ZrNi<sub>4</sub>As<sub>2</sub> (P4<sub>2</sub>/mnm, tetragonal) was studied in BLYP, where its density of states within about 0.4 eV of the Fermi level equals 0.726 states/eV per atom.
Within RPBE, the (100) face of rutile VO<sub>2</sub> (9.1 Å film) is found to have a work function of 5.53 eV. As measured, VO2 (P21/c) has a work function of 4.81 eV.
SrPbTiSnO<sub>6</sub> (F-43m, cubic) was studied in DFT (PBE) (remark: doubtful), where its hole mass (harmonic mean over directions) equals 1.352 m_e.
The (10-10) surface of wurtzite AlAs (P63mc) (3.5 Å film) was studied in DFT (PBE), where its electron affinity equals 3.23 eV. When AlAs (zincblende, F-43m) is measured, the electron affinity is 3.5 eV (298 K).
Within DFT (PBE), NiO (Fm-3m) (remark: doubtful) is found to have a spin polarisation near the Fermi level of -0.94 % and a largest spin moment on one atom of 1.288 μB. As measured, it has an ordered moment of 1.9 μB (rhombohedrally distorted rocksalt, antiferromagnetic, for Ni, 7.7 K, neutron powder diffraction).
Within DFT (r2SCAN), PtSn<sub>4</sub> (Ccce, orthorhombic) is found to have a volume of 24.0 Å³/atom. Measurements on PtSn4 (Ccce) find a volume of 23.39 Å³/atom (diffraction).
AgAl (P3m1) was studied in DFT (PBEsol), where its lattice constant a equals 2.895 Å and its lattice constant c equals 18.01 Å.
Within DFT (PBE), Zn<sub>2</sub>GaAl<sub>2</sub>InO<sub>8</sub> (C2/m, monoclinic) is found to have a volume of 10.9 Å³/atom.
WN (P6<sub>3</sub>mc, hexagonal) was studied in DFT (r2SCAN), where its density of states within about 0.4 eV of the Fermi level equals 0.654 states/eV per atom.
A 2D form of Ga<sub>2</sub>TeSe (Cm, monoclinic) (4 layers) was studied in r2SCAN+D3(BJ) (remark: doubtful), where its ionization energy equals 5.14 eV.
Within MACE-MPA-0 (machine-learned potential), the neutral C<sub>i</sub> defect in RuO<sub>2</sub> (P4<sub>2</sub>/mnm, tetragonal) (24-atom cell, Ru-rich) is found to have a defect formation energy of 2.49 eV.
Within DFT (PBE), a 2D form of SnGeSe<sub>2</sub> (Pmc2<sub>1</sub>, orthorhombic) (2 layers) is found to have a calculated smallest direct gap of 0.925 eV.
Within PET-OMat-S (machine-learned potential), W<sub>2</sub>Re (Fmmm, orthorhombic) is found to have a volume of 15.8 Å³/atom.
Within HSE06@PBE, wurtzite AlSb (P6<sub>3</sub>mc, hexagonal) is found to have a calculated smallest direct gap of 1.496 eV. When AlSb (F-43m) is measured, the smallest direct gap is 2.3 eV (300 K).
Within DFT (PBE), TiSiC2 (P63mc) (remark: without LO-TO splitting) is found to have a top optical phonon of 782 cm-1.
Within SevenNet-l3i5 (machine-learned potential), a neutral S vacancy (next to 3 Hg and 1 Zn) in MgHgZn3S5 (Cm) (30-atom cell, from the pure elements) is found to have a defect formation energy of 1.01 eV.
A 2D form of Bi<sub>4</sub>Sb<sub>2</sub>Te<sub>3</sub>S<sub>6</sub> was studied in DFT (r2SCAN), where its mean electron mass equals 0.16 m_e.
Within SCAN, HfMoN<sub>2</sub> (P-6m2, hexagonal) is found to have a density of states within about 0.4 eV of the Fermi level of 0.258 states/eV per atom.
A 2D form of Si<sub>4</sub>H (with F for the outermost H) was studied in HSE06@PBE, where its calculated band gap equals 1.50 eV.
VMo3Te8 (Pm) was studied in r2SCAN+rVV10+SOC, where its density of states within about 0.4 eV of the Fermi level equals 0.365 states/eV per atom.
HfSnS<sub>3</sub>O (Cm, monoclinic) was studied in SevenNet-l3i5 (machine-learned potential), where its volume equals 21.4 Å³/atom.
HfZr<sub>2</sub>TiSO<sub>7</sub> (C2, monoclinic) was studied in DFT (PBEsol), where its mean distance from O to its 3 nearest neighbours equals 2.088 Å and its mean distance from S to its 3 nearest neighbours equals 2.373 Å.
Within rSCAN, the Se<sub>As</sub> defect in CuAu-I GaAlAs<sub>2</sub> (1 in 16) is found to have a calculated widest gap near the Fermi level of 1.270 eV and a calculated gap between filled and empty levels of 0.000 eV.
The (010) face of Ta<sub>2</sub>NbTe<sub>6</sub> (Cm, monoclinic) (3.6 Å film) was studied in PET-OMAD-S (machine-learned potential), where its surface energy equals 0.62 J/m2.